SnTeO₄ (Cmmm, #65) | PBE | volume 14 Å³/atom
B₃NPAs (P3m1, #156) | LDA (remark: doubtful) | average electron effective mass 0.34 mₑ
Ag2PbO2 (C2/c), +1.5% biaxial strain in the (001) plane | PBE | average electron effective mass 0.62 mₑ
tetragonal BaTiO₃, +1% uniaxial strain along [001], other dimensions held | rigid-ion Morse (force field) (remark: doubtful) | E_strained − E_unstrained 0.891 meV/atom | uniaxial tensile stress (negative in compression) 2.177 GPa
Cs₂Cu₃MnO₄ (Ibam, #72) | PBE+U | net spin moment 0.6 μB per atom
Au₂Na (Fd3̄m, #227) | r2SCAN | volume 20 Å³/atom; vs experiment: volume = 20.16 Å³/atom (diffraction)
TaWCSi (C2/m, #12), +1.2% biaxial strain in the (001) plane | MACE-MPA-0 (machine-learned potential) | volume 13 Å³/atom
Cs2AuGaCl6 (Fm-3m) | SevenNet-0 (machine-learned potential) | volume 28 Å³/atom
alpha-WO₃ (P4/ncc, #130), at 8 GPa | PBEsol (remark: without LO-TO splitting) | highest phonon wavenumber at q = 0 (without LO–TO splitting) 1089 cm-1
VAsCl (Amm2, #38), -3% biaxial strain in the (100) plane | rVV10 (remark: doubtful) | largest atomic spin magnetic moment 0.440 μ_B
VNCl (Cmmm, #65) | HSE06 | largest atomic spin magnetic moment 1.198 μ_B
Ti₆NbN₇ (R3̄m, #166), -0.75% uniaxial strain along [0001] | PET-MAD-S 1.6 (machine-learned potential) | E_strained − E_unstrained 0.431 meV/atom | uniaxial tensile stress (negative in compression) -1.981 GPa
MgCd₂Hg₃Te₆ (P3m1, #156) | PBEsol | calculated energy band gap 0.0 eV
NiAs-type SnCu (P63/mmc) | PBE (remark: without LO-TO splitting) | highest phonon wavenumber at q = 0 (without LO–TO splitting) 220 cm-1
Sn2MgO3 (P4/nmm), -1.5% biaxial strain in the (001) plane | rev-vdW-DF2 | E_strained − E_unstrained 5.366 meV/atom | average in-plane stress (σxx + σyy)/2 (tensile > 0) -3.129 GPa
Y₂BiP₃ (P6̄m2, #187) | PET-MAD-S 1.6 (machine-learned potential) | lowest zone-center optical phonon frequency (negative if imaginary) 52.13 cm-1
ordered Hf₀.₇₅Zr₀.₂₅O₂ (P4̄m2, #115) | PBE (remark: without LO-TO splitting) | highest phonon wavenumber at q = 0 (without LO–TO splitting) 654 cm-1
La₂FeCoSi₂ (P4̄m2, #115) | PBE | formation energy -0.6 eV per atom
Y₃InN₄ (Pm3̄m, #221) | PET-MAD-S 1.6 (machine-learned potential) | formation energy -1.5 eV per atom
ordered GeSe₀.₅Te₀.₅, nanosheet, +2% uniaxial strain in its plane, at right angles to a shortest lattice vector | rev-vdW-DF2 | calculated energy band gap 0.5 eV
Bi₃Sb₃SeS₂Te₆, nanosheet, -0.8% biaxial strain in its plane | PBE+D3(BJ) | E_strained − E_unstrained 1.023 meV/atom | mean normal membrane stress (tension positive) -0.672 N/m
Cd₃Mg₄S₄Se₃ (R3m, #160), +2.4% biaxial strain in the (11-20) plane | PBEsol (remark: doubtful: the differences between the cells may be largely numerical noise or rounding) | average electron effective mass 0.16 mₑ
rocksalt ZnO | PBEsol | highest Γ-point phonon frequency of the simulation cell 501.3 cm-1
RhAl₃ (Pm3̄m, #221), +2% uniaxial strain along [111], other dimensions held | revTPSS | mean density of states in a window of roughly ±0.2 eV centred on EF 0.316 states/eV per atom | average electron speed at the Fermi level 6.135 10⁵ m/s | E_strained − E_unstrained 3.646 meV/atom | uniaxial tensile stress (negative in compression) 4.011 GPa